Calculated properties

When scheelite-type LuAsO4 (fixed LuVO4 cell) is calculated with r²SCAN+D3(BJ)-ATM (remark: without LO-TO splitting), the maximum zone-center phonon frequency (no LO-TO splitting) is 820 1/cm. Experimentally, unstrained LuAsO4 (I41/amd) has a highest zone-centre phonon of 905 cm⁻¹ (polarised Raman).
We ran r²SCAN+D3(BJ) on ZrPtS2Se2 (P-3m1) (remark: without LO-TO splitting) and found that its maximum zone-center phonon frequency (no LO-TO splitting) is 337 1/cm.
We ran DFT-HSE06 on MoRuNiAl (F-43m) (fixed TiRuNiAl cell) (remark: doubtful; without LO-TO splitting) and found that its maximum zone-center phonon frequency (no LO-TO splitting) is 329 1/cm.
We ran PET-MAD-S 1.6 (machine-learned potential) on TaNbBi2 (Pmm2) (remark: without LO-TO splitting) and found that its maximum zone-center phonon frequency (no LO-TO splitting) is 229 1/cm.
When Pb4Se2STe (Cm) (-1% uniaxial strain along [001]) is calculated with GFN1-xTB (tight binding) (remark: without LO-TO splitting), the maximum zone-center phonon frequency (no LO-TO splitting) is 249 1/cm.
When LaRuGe2 (R-3m) (fixed LaNiGe2 cell) is calculated with DFT-r2SCAN (remark: without LO-TO splitting), the maximum zone-center phonon frequency (no LO-TO splitting) is 259 1/cm.
When NaLi2AgI4 (I-42m) (uniaxially strained by -3% along [110]) is calculated with DFT-r2SCAN (remark: without LO-TO splitting), the maximum zone-center phonon frequency (no LO-TO splitting) is 285 1/cm.
We ran r²SCAN+D3(BJ)-ATM on Ca4Po3Te (Pm-3m) ((001) biaxial strain, ε = +3.6%) (remark: without LO-TO splitting) and found that its maximum zone-center phonon frequency (no LO-TO splitting) is 175 1/cm.
We ran DFT-HSE06 on Al4P3As (P-4m2) (+1% biaxial strain in the (001) plane) (remark: without LO-TO splitting) and found that its maximum zone-center phonon frequency (no LO-TO splitting) is 465 1/cm.
When AuInTe2 (P1) (+1.6% biaxial strain in the (001) plane) is calculated with DFT-PBEsol (remark: without LO-TO splitting), the maximum zone-center phonon frequency (no LO-TO splitting) is 181 1/cm.
When GePb3C3Sn (Amm2) is calculated with DFT-PBEsol (remark: without LO-TO splitting), the maximum zone-center phonon frequency (no LO-TO splitting) is 468 1/cm.
When NiCu3Al4 (P4/mmm) is calculated with MACE-MPA-0 (machine-learned potential) (remark: doubtful: it relaxed to a cell whose proportions differ from the given one's by over 8%; without LO-TO splitting), the maximum zone-center phonon frequency (no LO-TO splitting) is 305 1/cm.
We ran DFT-PBEsol on MgBe2As2 (P-3m1) (remark: without LO-TO splitting) and found that its maximum zone-center phonon frequency (no LO-TO splitting) is 482 1/cm.
We ran DFT-PBEsol on Na4AgI5 (Immm) (remark: without LO-TO splitting) and found that its maximum zone-center phonon frequency (no LO-TO splitting) is 165 1/cm.
When cubic InN (at 5 GPa) is calculated with GFN1-xTB (tight binding) (remark: without LO-TO splitting), the maximum zone-center phonon frequency (no LO-TO splitting) is 453 1/cm. Experimentally, InN (F-43m) has a highest zone-centre phonon of 457 cm⁻¹ (film, Raman scattering).
When GaIn4As5 (Cm) is calculated with DFT-r2SCAN (remark: without LO-TO splitting), the maximum zone-center phonon frequency (no LO-TO splitting) is 244 1/cm. Experimentally, In0.8Ga0.2As (alloy, F-43m) has a highest zone-centre phonon of 250 cm⁻¹ (far-infrared reflectivity).